Simulation summary

Calculations on trigonal ordered MgS0.875Se0.125 (P3m1) with HSE06@PBE yield a calculated minimum vertical band gap of 3.527 eV.

Calculations on orthorhombic Al8TaTi2W (Imm2) (under uniaxial strain of +1.5% in the [100] direction, other dimensions fixed) with DFT (PBEsol) yield a mean density of states in a window of roughly ±0.4 eV centred on E_F of 0.511 states/eV per atom, an energy relative to the unstrained structure of 2.140 meV atom⁻¹ and a uniaxial stress σ (positive in tension) of 2.959 GPa.

Calculations on monoclinic O8ScTa2Y (C2) with DFT (PBE) (remark: doubtful) yield an electron band mass of 1.41 m₀.

With TPSS, we obtain for monoclinic CN2NbW2 (Cm) (Cm ordering, 67% unlike pairs) (remark: doubtful: it includes the strain energy of another functional's geometry) a formation energy from the elements of -0.37 eV/atom.

Calculations on rhombohedral CHfNNb (R3m) with DFT (PBEsol) yield a mean atomic volume of 11.2 Å^3/atom.

With MACE-MPA-0 (machine-learned potential), we obtain for tetragonal AlBIn2Sb4 (P-4m2) a C44 of 24.35 GPa, a Poisson's ratio (Voigt–Reuss–Hill average) of 0.334, an empirical-model Hv of 2.791 GPa, an aggregate compressional wave velocity V_P of 3.750 km s⁻¹, a polycrystalline shear wave velocity of 1.872 km s⁻¹ and a Θ_D (elastic) of 201.9 K.

With r2SCAN meta-GGA, we obtain for Zr9Nb (P-6m2) (at 10 GPa) a mean atomic volume of 21.0 Å^3/atom.

Calculations on trigonal ordered Mg0.5Zn0.5O (P3m1) (under uniaxial strain of +3% in the [11-20] direction, other dimensions fixed) with rigid-ion Morse (force field) yield an energy relative to the unstrained structure of 6.113 meV atom⁻¹ and a uniaxial stress σ (positive in tension) of 5.399 GPa.

Calculations on hexagonal ordered LaNi4Al0.5Ga0.5 (P-6m2) (+6.75% shear deformation between [1-100] and [0001]) with r2SCAN meta-GGA yield a mean density of states in a window of roughly ±0.4 eV centred on E_F of 0.641 states/eV per atom.

With MACE-MPA-0 (machine-learned potential), we obtain for tetragonal ordered SnZr0.5Ti0.5O2S (I4mm) a lowest q = 0 optical phonon frequency ν_opt (minus sign if imaginary) of 10.31 cm^-1.

With rev-vdW-DF2, we obtain for orthorhombic Te2W (-3.6% isotropic strain within the (001) plane) a mean atomic volume of 25.0 Å^3/atom.

Calculations on GaN with DFT (PBE) yield a mean atomic volume of 11.8 Å^3/atom. In the lab, GaN (P63mc) shows a volume of 11.52 Å³/atom (diffraction).

Calculations on alpha-Li3N with DFT (PBEsol) (remark: without LO-TO splitting) yield a highest optical phonon frequency at Γ of 687 cm^-1.

With DFT-LDA, we obtain for GeGa2Te4 (R3m) a mean atomic volume of 25.8 Å^3/atom.

Calculations on monoclinic ordered Sn0.625Ge0.375O (Cm) with optB86b-vdW yield a calculated minimum vertical band gap of 1.526 eV.

Calculations on orthorhombic MoTaTiW (Pmmn) with MACE-MPA-0 (machine-learned potential) yield a mean atomic volume of 16.5 Å^3/atom.

With PET-OMat-S (machine-learned potential), we obtain for tetragonal InPbPt5 (P4/mmm) a mean atomic volume of 18.6 Å^3/atom.

Calculations on Cu6Hg3As4S12 (R3) (+3% uniaxial strain along [0001]) with MACE-MPA-0+D3(BJ) (machine-learned potential) (remark: without LO-TO splitting) yield a highest optical phonon frequency at Γ of 356 cm^-1.

Calculations on Heusler Co2MnSi (lattice fixed to that of MnCo2Ge) with DFT (PBEsol) yield a net magnetization of 1.25 μB/atom. In the lab, unstrained Co2MnSi (Fm-3m) shows a saturation moment per atom of 1.27 μB.

Calculations on monoclinic ordered Si0.5Ge0.25Sn0.25 (Pm) (+4.5% isotropic strain within the (010) plane) with r2SCAN meta-GGA yield an energy relative to the unstrained structure of 44.77 meV atom⁻¹ and an average of the two in-plane principal stresses (tension taken as positive) of 6.053 GPa.

Calculations on GaP with HSE06 hybrid DFT yield a calculated energy gap of 2.31 eV. As measured, GaP (F-43m) has a band gap of 2.3 eV (zincblende, 300 K).

Calculations on orthorhombic ordered Ta0.5Nb0.5N (Pmm2) (at 5 gigapascals) with revPBE yield a mean atomic volume of 10.9 Å^3/atom.

Calculations on Al2TaNbO8 (Cm) with DFT (PBE) (remark: doubtful) yield an electron band mass of 2.77 m₀.

Calculations on tetragonal Al3As2Sb (I-4m2) with HSE06@PBE yield a calculated energy gap of 1.74 eV.

With DFT (PBEsol), we obtain for tetragonal CuOTeV (P4/nmm) a ρ of 7.055 g cm⁻³, an average distance from each atom to its closest neighbor of 2.307 angstrom, a cell parameter a of 3.590 angstrom, a unit-cell edge length c of 9.427 angstrom and an average V-site bond length (4 nearest neighbors) of 2.017 angstrom.

With DFT (PBEsol), we obtain for hexagonal BrNNi2 (P-6m2) a mean atomic volume of 12.1 Å^3/atom.

Calculations on Hf3Co3Ge2Si (P-62m) with PET-OMat-S (machine-learned potential) yield a mean atomic volume of 14.9 Å^3/atom.

Calculations on Pt7PdGeSi7 (Pm) with rSCAN yield a mean density of states in a window of roughly ±0.4 eV centred on E_F of 0.257 states/eV per atom.

With SevenNet-0 (machine-learned potential), we obtain for monoclinic Bi2O8SbTa (Cm) a mean atomic volume of 14.2 Å^3/atom.

With r2SCAN meta-GGA, we obtain for TiAl (Pm-3m) (on the lattice of ScAl) a mean density of states in a window of roughly ±0.2 eV centred on E_F of 1.193 states/eV per atom and a mean carrier speed at the Fermi energy of 2.786 10⁵ m/s.

Calculations on Pb2TlTaO6 (Fm-3m) with PW91 (remark: doubtful) yield a hole effective mass (harmonic mean over directions) of 0.638 m₀.

Calculations on monoclinic ordered Hf0.5Zr0.5SiO4 (C2/m) with PBE+D3(BJ) yield a bulk modulus of 66 GPa.